DFT results

We ran DFT (r2SCAN) on CsHf2Sb2O (space group P4/mmm) and found that its energy of formation is -1.41 eV/atom. When MoIn16Al15Sb31Te (space group Cm) is calculated with r2SCAN+rVV10, the energy of formation is -0.17 eV/atom. We ran DFT (r2SCAN) on manganese iron gold nitride (Mn3Fe10Au3N14) (space group R-3m) and found that its energy of formation is -0.11 eV/atom. When LiMgCd3InO6 (space group C2) is calculated with DFT (r2SCAN), the energy of formation is -1.74 eV/atom. We ran DFT (r2SCAN) on rhodium aluminum germanide (RhAlGe) (space group F-43m) and found that its energy of formation is -0.53 eV/atom. We ran r2SCAN+rVV10 on zirconium diselenide (space group Cmcm) and found that its energy of formation is -1.45 eV/atom. We ran DFT (r2SCAN) on Be2Sc2Al4O11 (space group C2/c) and found that its energy of formation is -3.23 eV/atom. When TiV47Ga15BC16 (space group P1) is calculated with DFT (r2SCAN), the energy of formation is -0.49 eV/atom. When Ba2MgO3 (space group C2/c) is calculated with r2SCAN+rVV10, the energy of formation is -2.87 eV/atom. When NaNi2CoO4 (space group Cmmm) is calculated with r2SCAN+U+rVV10, the energy of formation is -1.38 eV/atom. We ran DFT (r2SCAN) on LaAgPb2 intermetallic (space group P4/mmm) and found that its energy of formation is -0.43 eV/atom. In the lab, MoTe2 (P21/m) shows a formation enthalpy of -84 kJ/mol (powder, 298.15 K, quoted from O'Hare and Hope). When gamma-molybdenum ditelluride is calculated with r2SCAN+rVV10, the energy of formation is -0.29 eV/atom. When hafnium rhodium boride (Hf7Rh2B11) (space group Cmcm) is calculated with DFT (r2SCAN), the energy of formation is -1.02 eV/atom. When CaAgPO4 (space group Cmcm) is calculated with DFT (r2SCAN), the energy of formation is -2.40 eV/atom. We ran r2SCAN+U on LiMg14Ni4TcO20 (space group P-1) and found that its energy of formation is -2.55 eV/atom. We ran DFT (r2SCAN) on CaBi2O6 (space group P321) and found that its energy of formation is -1.49 eV/atom.